Calculated properties

hexagonal La1 Y1 (P6₃/mmc, hexagonal), (10-10) face, 6.4 Å film by DFT-PBE → E_surf 0.81 J m⁻²
tetragonal Cl1 F1 Li2 (P4/mmm, tetragonal) by HSE06+D3(BJ) → computed smallest direct gap 8.084 eV
trigonal Mg1 O2 Zn1 (P3m1, trigonal), (11-20) face, 4.9 Å film by DFT-PBE → computed band-gap energy 2.37 eV; vs observed: Mg0.5Zn0.5O (alloy): band gap = 4.5 eV (film)
CsW3O9 (P6/mmm), neutral W vacancy, 26-atom cell, from the pure elements by DFT-PBE (remark: doubtful: it includes the strain energy of another functional's geometry) → formation energy E_f 15.31 eV
PtAu (P4/mmm) by SevenNet-0 (machine-learned potential) → V/N 16.8 Å^3/atom
rhombohedral CrCl3 (R-3), sheet, 1 layer by LDA (VWN)+U → net magnetic moment μ 0.75 μ_B/atom
CoNiRu (Imm2), (010) surface, 7.1 Å film by DFT (LDA) → DOS near EF (about ±0.2 eV) 1.772 states/eV per atom
orthorhombic Cd2 Mg2 S3 Se1 (Cmmm, orthorhombic), neutral V_{Se} center, under -1% of biaxial strain in the (010) plane ({001} on the underlying tetragonal axes), 32-atom cell by DFT-PBE → mean outward displacement of first-shell atoms from the defect site -0.276 Å, max. displacement of host atoms 1.264 Å
cubic Laves phase YAl₂, neutral V_{Y} center, 24-atom cell, Al-rich by DFT-PBEsol → formation energy E_f 0.64 eV
zircon-type HfSiO₄, (110) face, 4.7 Å film by DFT-PBEsol → mean nearest-neighbour (NN) spacing 1.727 Å, vertical distance between the film's topmost and bottommost nuclei 4.225 Å, minimum atomic pair distance r_min 1.640 Å
Mg2MnB6 (C2/m), (001) surface, 6.2 Å film by DFT-PBE → DOS near EF (about ±0.2 eV) 0.373 states/eV per atom, degree of spin polarisation around EF 37.80 %
rhombohedral BN, free-standing 2D crystal, 1 layer by non-SCC DFTB+LJ (tight binding) → computed smallest direct gap 3.936 eV; vs observed: BN (hexagonal (layered), P63/mmc): smallest direct gap = 6.42 eV (film, 300 K, photocurrent excitation spectroscopy)